{"compound": "defect chalcopyrite CdGa₂Se₄", "measured": "a = 5.743, c = 10.756 Å (structure refinement), density = 5.32 g/cm³ (defect chalcopyrite)", "method": "GGA-PBEsol", "a [Å]": 5.728, "c [Å]": 10.78, "mass per unit volume [g/cm^3]": 5.330, "average distance from each atom to its closest neighbor [Å]": 2.453}
{"compound": "CsCl-type LaCd", "space_group": "Pm-3m", "measured": "a = 3.9 Å (B2 (CsCl type))", "method": "GGA-PBEsol", "a [Å]": 3.861, "mass per unit volume [g/cm^3]": 7.252, "average distance from each atom to its closest neighbor [Å]": 3.344}
{"compound": "scandium indium aluminum nitride (Sc₂InAlN₄)", "space_group": "R3̄m", "method": "GGA-PBEsol", "a [Å]": 3.145, "c [Å]": 30.36, "mass per unit volume [g/cm^3]": 5.512, "average distance from each atom to its closest neighbor [Å]": 2.190}
{"compound": "rocksalt PbSe", "measured": "a = 6.124 Å (halite, 298 K), density = 8.269 g/cm³ (clausthalite, X-ray)", "method": "GGA-PBEsol", "a [Å]": 6.101, "mass per unit volume [g/cm^3]": 8.371, "average distance from each atom to its closest neighbor [Å]": 3.050, "average bond length from Pb to its 6 closest atoms [Å]": 3.050}
{"compound": "Nowotny–Juza LiZnN", "system": "10 GPa", "measured": "LiZnN (F-43m) at ambient pressure: a = 4.9 Å; LiZnN (antifluorite type, F-43m) at ambient pressure: density = 4.61 g/cm³", "method": "GGA-PBEsol", "a [Å]": 4.742, "mass per unit volume [g/cm^3]": 5.377, "average distance from each atom to its closest neighbor [Å]": 2.053, "shortest center-to-vertex distance in the Li coordination polyhedron [Å]": 2.053, "first-shell Li bond distance (max.) [Å]": 2.053, "dilatation ΔV/V [%]": -6.332}
{"compound": "Ti", "space_group": "Fm-3m", "system": "at 8 GPa", "measured": "Ti (P63/mmc) at ambient pressure: density = 4540 kg/m³ (at STP); Ti (fcc, Fm-3m): a = 4.02 Å (film, nanostructure, nanocrystalline, initial growth stage, ion-beam sputtered)", "method": "GGA-PBEsol", "a [Å]": 3.972, "mass per unit volume [g/cm^3]": 5.072, "average distance from each atom to its closest neighbor [Å]": 2.809, "shortest center-to-vertex distance in the Ti coordination polyhedron [Å]": 2.809, "first-shell Ti bond distance (max.) [Å]": 2.809, "dilatation ΔV/V [%]": -6.086}
{"compound": "sinoite (Si₂N₂O)", "system": "6 GPa", "measured": "Si2N2O (Cmc21): a = 8.843, b = 5.473, c = 4.835 Å (diffraction, on the paper's own axes); Si2N2O (sinoite, Cmc21) at ambient pressure: density = 2.84 g/cm³ (calculated from X-ray cell)", "method": "GGA-PBEsol", "a [Å]": 8.800, "cell parameter along the b axis [Å]": 5.392, "c [Å]": 4.791, "mass per unit volume [g/cm^3]": 2.927, "average distance from each atom to its closest neighbor [Å]": 1.662, "shortest center-to-vertex distance in the O coordination polyhedron [Å]": 1.627}
{"compound": "AlB2-type ScB₂", "space_group": "P6/mmm", "system": "10 GPa", "measured": "ScB2 (AlB2 type, P6/mmm) at ambient pressure: a = 3.148 Å (X-ray powder diffraction); ScB2 (hexagonal, P6/mmm) at ambient pressure: density = 3.67 g/cm³", "method": "GGA-PBEsol", "a [Å]": 3.086, "c [Å]": 3.424, "mass per unit volume [g/cm^3]": 3.915, "average distance from each atom to its closest neighbor [Å]": 2.011, "shortest center-to-vertex distance in the B coordination polyhedron [Å]": 1.782, "first-shell B bond distance (max.) [Å]": 1.782}
{"compound": "wurtzite MgSe", "space_group": "P6₃mc", "system": "under biaxial strain of +1% in the (0001) plane", "measured": "unstrained MgSe (hexagonal, P63mc): a = 4.145, c = 6.723 Å; unstrained MgSe (phase not stated): density = 4.21 g/cm³", "method": "GGA-PBEsol", "a [Å]": 4.262, "c [Å]": 6.709, "mass per unit volume [g/cm^3]": 3.250, "average distance from each atom to its closest neighbor [Å]": 2.579, "shortest center-to-vertex distance in the Se coordination polyhedron [Å]": 2.579, "first-shell Se bond distance (max.) [Å]": 2.580}
{"compound": "rocksalt ScN", "space_group": "Fm3̄m", "measured": "a = 4.44 Å (diffraction), density = 4.21 g/cm³ (B1)", "method": "GGA-PBEsol", "a [Å]": 4.465, "mass per unit volume [g/cm^3]": 4.401, "average distance from each atom to its closest neighbor [Å]": 2.232, "average bond length from Sc to its 6 closest atoms [Å]": 2.232}
{"compound": "CrB-type NbB", "measured": "a = 3.296, b = 8.722, c = 3.165 Å (polycrystal, 295 K, powder X-ray diffraction, on the paper's own axes), density = 7.5 g/cm³", "method": "GGA-PBEsol", "a [Å]": 3.277, "cell parameter along the b axis [Å]": 8.690, "c [Å]": 3.152, "mass per unit volume [g/cm^3]": 7.674, "average distance from each atom to its closest neighbor [Å]": 2.136, "shortest center-to-vertex distance in the B coordination polyhedron [Å]": 1.877}
{"compound": "TaGa₃ intermetallic", "space_group": "I4/mmm", "measured": "a = 3.79, c = 8.94 Å (diffraction)", "method": "GGA-PBEsol", "a [Å]": 3.777, "c [Å]": 8.631, "mass per unit volume [g/cm^3]": 10.52, "average distance from each atom to its closest neighbor [Å]": 2.670}